First-principles data

With r²SCAN+SOC, we obtain for a neutral Rh vacancy (site 3 of 3) in tetragonal La2Rh4InSn3 [P-4m2, tetragonal] (30-atom supercell) an average DOS within approximately ±0.4 eV of the Fermi level of 0.668 states/eV per atom.

With MACE-MPA-0 (machine-learned potential), we obtain for trigonal K2Pb2AsSb [P3m1, trigonal] an E_f of -0.31 eV/atom.

Calculations on a (001)-cut slab of Ti5MoMn6 (parent-cubic {110} orientation, thickness of about 12 Å, with replacement of the outermost titanium by niobium) with r²SCAN (remark: doubtful) yield an average DOS within approximately ±0.2 eV of the Fermi level of 0.598 states/eV per atom, a spin polarisation of the electronic states near the Fermi level of -39.36 % and a maximum spin magnetic moment on a single atom of 2.832 μB.

Calculations on a (001)-cut slab of ZrAuAl2 (thickness ≈ 13 Å, indices referred to the ordered cell, In substituted for the outermost Al) with TM yield a work function φ of 4.10 eV.

Calculations on a (010)-oriented surface of monoclinic LaRuSi2 [P21/m, monoclinic] (4.1 Å thick layer) with r²SCAN+SOC (remark: doubtful: it includes the strain energy of another functional's geometry) yield a surface energy γ of 1.36 J m⁻².

With HSE12s, we obtain for a (110)-cut slab of Ta4WRu (≈9-Å-thick layer) a calculated band gap of 0.00 eV.

With PBEsol+SOC, we obtain for a (001) film of Ce2S3 (about 8 Å thick, with Te for the outermost S) a work function φ of 3.99 eV.

Calculations on a (11-20)-oriented surface of trigonal InCdTiCl6 [P312, trigonal] (13.2 Å thick layer) with HSEsol yield a net magnetic moment μ of 0.11 μ_B/atom.

Calculations on a (11-20)-oriented surface of rhombohedral Ti2CoAl [R3m, rhombohedral] (4.3 Å thick layer) with EAM (force field) yield a surface energy γ of 1.52 J m⁻².

With PBEsol, we obtain for hexagonal NbNi2Al [P63/mmc, hexagonal] a second-order elastic constant C33 of 375.4 GPa, a second-order elastic constant C44 of 74.82 GPa, a Poisson's ratio from the Hill-averaged bulk and shear moduli of 0.299, a longitudinal sound speed in the polycrystalline material of 6.553 km/s, a transverse sound velocity v_t of the polycrystalline aggregate of 3.508 km/s and a θ_D from elastic constants of 492.7 K. When NbNi2Al (Fm-3m) is measured, the Debye temperature is 300 K (calorimetric, low-temperature specific heat).

With PET-OMat-S (machine-learned potential), we obtain for Ga2AsBi [I-42d] an E_f of -0.12 eV/atom.

Calculations on a neutral Cr vacancy (8-fold site) in Cr3Al4 [I4/mmm] (35-atom cell) with r²SCAN+rVV10 yield an average DOS within approximately ±0.4 eV of the Fermi level of 0.470 states/eV per atom, a spin polarisation of the electronic states near the Fermi level of -18.35 %, a net magnetic moment of the simulation cell (spin only) of 9.071 μB and a maximum spin magnetic moment on a single atom of 2.448 μB.

With r²SCAN+rVV10, we obtain for a neutral O interstitial in Sc2C3N6 [C2/m] (33-atom cell) a calculated largest E_g near the Fermi energy of 2.232 eV and a calculated E_LUMO − E_HOMO of 2.232 eV.

Calculations on a Pb substitutional on Ga in tetragonal Mg4RhGa [I4/mcm, tetragonal] (1/4 substitution) with TPSS yield an average DOS within approximately ±0.4 eV of the Fermi level of 0.380 states/eV per atom.

With r²SCAN, we obtain for a (110)-oriented surface of orthorhombic CsKAgSb [Ama2, orthorhombic] (12.8 Å thick layer) a surface energy γ of 0.50 J m⁻².

With r²SCAN, we obtain for rhombohedral MgCu5 [R32, rhombohedral] an average DOS within approximately ±0.4 eV of the Fermi level of 0.296 states/eV per atom.

Calculations on the (100) surface of TiMo2Ga2 [P4/mbm] (10.0 Å film) with PBEsol yield an average DOS within approximately ±0.2 eV of the Fermi level of 0.744 states/eV per atom.

Calculations on Sr4Sn4O11 [Pm] with r²SCAN yield a lattice constant a of 5.796 Å, a b-axis length of 7.876 Å and a lattice constant c of 5.825 Å.

With rVV10, we obtain for monoclinic CuAsF5 [C2/c, monoclinic] (remark: not the ground state) a calculated band gap of 0.70 eV.

With r²SCAN, we obtain for a Fe substitutional on Co in cubic Co4B6O13 [I-43m, cubic] (1/8 substitution) (remark: not the ground state; doubtful: the run may have ended in a false, metastable or unconverged electronic or spin state) an energy of substitution of 0.15 eV.

Calculations on the (11-20) surface of Li2BaSrSb2 [P-3m1] (9.7 Å film) with PET-MAD-S 1.6+D3(BJ) (machine-learned potential) yield a surface energy γ of 0.77 J m⁻².

Calculations on neutral H at an interstitial site in tetragonal Nb5Mo4Al [P4/mmm, tetragonal] (40-atom supercell) with HSE06 yield an average DOS within approximately ±0.4 eV of the Fermi level of 0.467 states/eV per atom.

Calculations on trigonal NbMoSe3Te [P-3m1, trigonal] with HISS yield an average DOS within approximately ±0.4 eV of the Fermi level of 0.328 states/eV per atom.

Calculations on cubic Mn2FeIr [Fm-3m, cubic] with r²SCAN yield a cell volume per atom of 13.1 Å³ per atom.

Calculations on rhombohedral GeSbSe3 [R-3, rhombohedral] with HSE06+D3(BJ) yield an electron band mass of 0.11 m_e.

With HSE06, we obtain for a Ta substitutional on vanadium (site 1 of 3) in orthorhombic NbVNi [Amm2, orthorhombic] (1/12 substitution) an energy of substitution of 0.70 eV.

Calculations on hexagonal Sr2Ag3In6 [P-62m, hexagonal] with SOGGA yield a calculated band gap of 0.00 eV.

Calculations on rhombohedral ordered Ba0.5Sr0.5Te [R-3m, rhombohedral] with r²SCAN yield an electron band mass of 0.37 m_e.

With rVV10, we obtain for a two-dimensional (2D) nanosheet of monoclinic Mo3S5Te [Cm, monoclinic] (1L) (remark: doubtful) an electron affinity (EA) of 3.93 eV.

With r²SCAN, we obtain for the (11-20) surface of FeCo2Ni [R3m] (3.7 Å film) a net magnetic moment μ of 1.94 μ_B/atom.

Calculations on monoclinic Y2ScGaC2O2 [P2/m, monoclinic] with mBEEF (remark: doubtful: it includes the strain energy of another functional's geometry) yield a ΔH_mix relative to YScCO (R-3m) and YGaCO (R-3m) of 38.74 meV/atom.

Calculations on tetragonal Ni15Sn4Sb [P4/mmm, tetragonal] with LDA (remark: doubtful: the average over energy may be far from the value at the Fermi level itself, and can even change the other way) yield an average DOS within approximately ±0.4 eV of the Fermi level of 0.644 states/eV per atom.